r2SCAN predicts that SrRuO3 (space group I4/mcm) (-2% biaxial strain in the (001) plane) has a net spin moment of 0.4 μ_B/atom. Experimentally, unstrained SrRuO3 (orthorhombic perovskite, Pnma) has a saturation moment per atom of 0.32 μB (single crystal, magnetization).
LDA predicts that hafnium niobium chloride (HfNbCl6) (space group Fm-3m) has a DOS within ~0.2 eV of EF of 0.646 states/eV per atom.
rev-vdW-DF2 gives C7GeSn8 (space group P3m1) a formation energy per atom of 0.8 eV/atom.
LDA gives CdI2-type platinum diselenide (remark: doubtful) a DOS within ~0.2 eV of EF of 0.248 states/eV per atom and an average Fermi velocity of 4.410 10⁵ m/s.
r2SCAN predicts that C2SiTa3 (space group P6_3/mmc) has a unit cell dimension a of 3.160 Å, a c-axis lattice parameter of 17.75 Å, a crystal density of 12.87 g/cm3, a mean nearest-neighbor separation of 2.279 Å, a shortest C nearest-neighbour distance of 2.198 Å and a maximum first-shell C–neighbour separation r_max of 2.236 Å.
LDA gives R8 germanium a volume per atom of 20 Å3/atom. As measured, Ge (Fd-3m) has a volume of 22.64 Å³/atom (298 K, diffraction).
r2SCAN gives ordered AlP0.75Sb0.25 (space group Amm2) a volume per atom of 23 Å3/atom.
PBE gives molybdenum mononitride (space group P6_3/mmc) (-1.6% biaxial strain in the (10-10) plane) a DOS within ~0.2 eV of EF of 0.386 states/eV per atom, a strain energy of 12.36 meV atom⁻¹ and an average in-plane normal stress (+ tensile, − compressive) of -12.58 GPa.
PBEsol gives osbornite (titanium nitride) (-3.6% uniaxial strain along [111]) (remark: without LO-TO splitting) a highest-frequency Γ mode without LO–TO splitting of 558 cm-1.
LDA gives hafnium tungsten oxide (HfWO5) (space group Pmn2_1) a unit cell dimension a of 3.812 Å, a unit cell dimension b of 3.871 Å, a c-axis lattice parameter of 13.13 Å, a crystal density of 7.585 g/cm3, a mean nearest-neighbor separation of 1.885 Å and a shortest W nearest-neighbour distance of 1.779 Å.
PBEsol predicts that ε-iron monosilicide (+1.6% biaxial strain in the (001) plane, other dimensions held) (remark: without LO-TO splitting) has a highest-frequency Γ mode without LO–TO splitting of 462 cm-1. In experiments on unstrained FeSi (cubic, P213), the highest zone-centre phonon is 466 cm⁻¹ (single crystal, 20 K, infrared reflectivity with Kramers-Kronig analysis).
PBEsol gives copper indium tungsten oxide (CuInW2O8) (space group C2/c) a unit cell dimension a of 9.544 Å, a unit cell dimension b of 11.63 Å, a c-axis lattice parameter of 4.979 Å, a crystal density of 8.101 g/cm3, a mean nearest-neighbor separation of 1.899 Å and a cell angle beta (conventional cell) of 91.62 deg. When CuInW2O8 (C2/c) is measured, a = 9.658, b = 11.65, c = 4.986 Å (X-ray diffraction, on the paper's own axes).
LDA predicts that silicon disulfide (space group P6_222) (remark: doubtful) has an electron effective mass m* of 0.31 mₑ.
LDA gives ordered Zr0.5Ti0.5SeS (space group P3m1) (+1% biaxial strain in the (0001) plane) a DOS within ~0.4 eV of EF of 0.247 states/eV per atom.
LDA gives SiSSe (space group I212121) a formation energy per atom of -0.6 eV/atom.
LDA gives MgPbSeTe (space group P3m1) an electron effective mass m* of 0.38 mₑ.
r2SCAN predicts that indium gallium aluminum nitride (InGa3Al2N6) (space group Pm) (-1% uniaxial strain along [010]) has a theoretical direct band gap of 1.853 eV.
EAM (force field) gives the Fe-Co-Pt compound FeCoPt2 (space group Cmmm) (remark: without LO-TO splitting) a highest-frequency Γ mode without LO–TO splitting of 241 cm-1.
PBE gives ordered W0.75Mo0.25Si2 (space group C2/m) a volume per atom of 14 Å3/atom.
EAM (force field) predicts that the Pt-Ni-Cu compound PtNiCu6 (space group P4/mmm) has a softest optical mode frequency at q = 0 (negative if unstable) of 104.5 cm-1.
PET-OMat-S (machine-learned potential) predicts that the Sc-Ni compound ScNi2 (space group Fd-3m) (+1.8% shear strain between [110] and [001]) has a strain energy of 1.099 meV atom⁻¹ and a shear stress of 1.424 GPa.
PBE+D3(BJ) predicts that cesium thallium bismuth bromide (Cs2TlBiBr6) (space group P4/mmm) (P4/mmm order with 67% unlike pairs) has an energy difference ΔE with respect to the Fm-3m ordered configuration of 40.53 meV atom⁻¹.
HSE06 gives the Au-Bi compound Au3Bi (space group Fm-3m) a theoretical band gap of 0.0 eV.
PBE predicts that ordered HgSe0.5Te0.5 (space group R3m) has a volume per atom of 34 Å3/atom.